PET-MAD-S 1.6 (machine-learned potential) run on ReTaSi [Ima2, No. 46], biaxially strained by +1.5% in the (100) plane finished: average volume per atom = 15.0 Å3/atom
hybrid DFT (HSE06) run on ordered ZnSe₀.₅Te₀.₅ [Pmn2₁, No. 31] (remark: doubtful: it includes the strain energy of another functional's geometry) finished: relative energy vs. P3m1 ordering = -6.778 meV atom⁻¹
DFT (PBEsol) run on ScYN₂ [P3m1, No. 156] finished: cell parameter a = 3.303 angstrom, c = 16.17 angstrom, density = 5.279 g/cm^3, mean nearest-neighbor separation = 2.320 angstrom
CHGNet 0.3.0 (machine-learned potential) run on VNb₂N₃ [Cm, No. 8], +2% [001] uniaxial strain finished: energy difference ΔE with respect to the unstrained lattice = 1.552 meV atom⁻¹, uniaxial stress (tension positive) = 2.389 GPa
DFT (PBEsol) run on Cu₃AgO₂ [R3̄m, No. 166] (remark: doubtful) finished: static dielectric constant ε_0 = 11.2
revPBE run on ordered SrHf₀.₅Ti₀.₅O₃ [Pmm2, No. 25], +0.75% [100] uniaxial strain (remark: doubtful) finished: hole eff. mass (directional harmonic avg.) = 1.329 m_e
MACE-MPA-0 (machine-learned potential) run on fluorite-type nickel disilicide, -1.2% [001] uniaxial strain finished: lowest zone-center optical phonon frequency (negative if imaginary) = 262.2 cm^-1
GFN1-xTB (tight binding) run on 33R-silicon carbide, -2% [11̄00] uniaxial strain finished: hole eff. mass (directional harmonic avg.) = 1.037 m_e [lab value: unstrained SiC (4H, P63mc): hole mass = 1 m_e (density-of-states)]
DFT (PBEsol) run on CrTi₂CN₂ [P3̄m1, No. 164], (112̄0) plane strained biaxially by -2.25%, remaining dimensions unchanged finished: DOS near E_F (about ±0.2 eV) = 0.313 states/eV per atom, spin polarisation in the vicinity of the Fermi level = -14.41 %, maximum site-projected spin moment = 2.113 μB, energy difference ΔE with respect to the unstrained lattice = 21.16 meV atom⁻¹, avg. in-plane stress (+ = tension) = -17.10 GPa
SevenNet-0 (machine-learned potential) run on SnZrTi2O8 [Pmm2] finished: average volume per atom = 11.1 Å3/atom
r2SCAN+D3(BJ)-ATM run on ScGaGeSiO7 [P1], -3% biaxial strain in the (001) plane, other dimensions held finished: average high-frequency dielectric constant = 3.451, direction-averaged n(0) = 1.858
PBE0@PBE run on antimony trisulfide (Sb₂S₃), sheet finished: calculated minimum vertical band gap = 2.606 eV
DFT (PBE) run on GeSc₂Se₂Te₂ [Pmm2, No. 25] finished: average volume per atom = 26.8 Å3/atom
SevenNet-0 (machine-learned potential) run on Ca3GeP [Pm-3m] finished: K_0 = 41 GPa
AM05 run on antiperovskite Mn3ZnC [Pm-3m], spins alternating (111) planes finished: DOS near E_F (about ±0.4 eV) = 0.989 states/eV per atom, maximum site-projected spin moment = 1.671 μB, energy relative to the FM-initialized state = 30.92 meV per Mn atom [lab value: Mn3ZnC (Pm-3m): ordered moment = 1.3 μB (powder, for Mn, 295 K, neutron diffraction)]
PET-OMAD-S (machine-learned potential) run on PbO, sheet, -2.4% uniaxial strain in its plane, at right angles to a shortest lattice vector finished: energy difference ΔE with respect to the unstrained lattice = 0.974 meV atom⁻¹, 2D uniaxial stress σ (positive in tension) = -0.399 N/m
DFT (LDA) run on AlY₃N₄ [R3̄m, No. 166], in the Sc₃AlN₄ lattice finished: calculated band gap = 0.00 eV
PET-OMat-S (machine-learned potential) run on Sr₂BaSb₂ [Cmc2₁, No. 36] finished: formation enthalpy = -1.00 eV per atom
DFT (PBE) run on silver bismuth selenide (AgBiSe₂) [P4/mmm, No. 123] (remark: doubtful: it includes the strain energy of another functional's geometry) finished: formation enthalpy = -0.15 eV per atom [lab value: AgBiSe2 (P-3m1): formation enthalpy = -94.1 kJ/mol (298 K, EMF)]
HSE06@PBE run on CuAu-ordered Ga₀.₅Al₀.₅N finished: calculated band gap = 4.17 eV
rSCAN run on LiPF₄ [P4̄3m, No. 215] finished: formation enthalpy = -2.15 eV per atom
DFT (PBE) run on ordered Ga₀.₅Al₀.₅P [R3m, No. 160], shear strain of +1.2% between the [0001] and [11̄00] directions (remark: doubtful: the cell may not be fully relaxed) finished: hole eff. mass (directional harmonic avg.) = 0.283 m_e, energy difference ΔE with respect to the unstrained lattice = 0.406 meV atom⁻¹, shear stress = 0.523 GPa
rev-vdW-DF2 run on ordered W₀.₂₅Mo₀.₇₅Te₂ [Pmm2, No. 25], shear strain of +3% between the [010] and [001] directions finished: energy difference ΔE with respect to the unstrained lattice = 1.451 meV atom⁻¹, shear stress = 0.598 GPa
DFT (r2SCAN) run on ordered WSe₀.₅Te₁.₅ [P3m1, No. 156] finished: calculated band gap = 0.86 eV